Simulation summary

Fe2MnNi2 (space group I4mm) by DFT (PBE) (remark: doubtful) -> net moment 0.65 μB per atom
Ag2AlCo (space group Fm-3m) by DFT (PBEsol) -> net moment 0.34 μB per atom
Co3Fe5Ni2 (space group Cmmm), +2% equibiaxial strain in (001), other strain components zero by DFT (PBEsol) -> net moment 1.89 μB per atom
LiNi (space group Pm-3m), using the LiAu cell parameters by r2SCAN meta-GGA -> net moment 0.29 μB per atom
LaNi4Cu (space group P-6m2), +0.5% uniaxial strain along [0001] by DFT (PBE) (remark: doubtful) -> net moment 0.10 μB per atom
GdLiOS (space group P4/nmm), +0.5% equibiaxial strain in (001) by DFT (PBE) -> net moment 1.75 μB per atom
Fe3NV (space group P4/mmm), -1.5% equibiaxial strain in (110), other strain components zero by DFT (PBEsol) (remark: doubtful) -> net moment 0.68 μB per atom
CrHg2O4 (space group I4/mmm) by r2SCAN meta-GGA -> net moment 0.21 μB per atom
Fe2HfO6Ti (space group R3) by DFT (PBE) -> net moment 0.78 μB per atom
Ni3Pd (space group P4/mmm), under uniaxial strain of -3.6% in the [110] direction, other dimensions fixed by AM05 -> net moment 0.54 μB per atom [measured: unstrained Ni0.75Pd0.25 (alloy, Fm-3m): saturation moment per atom = 0.59 μB]
CoFe (space group Cmmm) by DFT (PBE) -> net moment 2.16 μB per atom [measured: CoFe (ordered CsCl type, Pm-3m): saturation moment per atom = 2.5 μB (298 K, atomically ordered, approximate value)]
MnS2Zn (space group Cm), +2% equibiaxial strain in (010) by HSE06 hybrid DFT -> net moment 0.00 μB per atom
MnO2Zn (space group P1) by DFT (PBE) -> net moment 0.00 μB per atom
Li2MnO8V3 (space group P31c) by r2SCAN meta-GGA -> net moment 0.57 μB per atom
F10InNi2Rb (space group Pmma) by PBE+U -> net moment 0.00 μB per atom
O6RuSr2Ti (space group I4/m) by DFT (PBEsol) -> net moment 0.18 μB per atom